The (010) facet of Al₂PAs (No. 8) (6.0 Å thin film) was studied in PET-OMAD-S (machine-learned potential), where its surface energy per unit area equals 0.93 J/m2.
The (11-20) facet of lanthanum nickel silicide LaNi₂Si (No. 166) (6.0 Å thin film) was studied in LDA, where its electron work function equals 3.85 eV.
Within PBEsol+D3(BJ), the Hᵢ⁰ defect in Ga₂CS (No. 160) (28-atom supercell, elemental reference states) (remark: doubtful: it includes the strain energy of another functional's geometry) is found to have a ΔE_f of 0.46 eV.
Within PBEsol, the (001) facet of intermetallic NiCu (No. 129) (14.1 Å thin film) is found to have a surface energy per unit area of 1.83 J/m2.
Within PBEsol, Ga5N2Sb3 (C2) is found to have a volume of 19.9 A^3/atom.
Within PET-OMat-S (machine-learned potential), SnSSe (I41md) is found to have a volume of 26.0 A^3/atom.
The (110) facet of sphalerite ZnTe (13.1 Å thin film) was studied in PBE, where its theoretical E_gap equals 1.56 eV. When bulk ZnTe (F-43m) is measured, the band gap is 2.26 eV.
Within rev-vdW-DF2, a freestanding sheet of GeBi₂Te₄ (No. 166) (1-layer-thick film) is found to have a conduction band minimum below the vacuum level of 4.38 eV.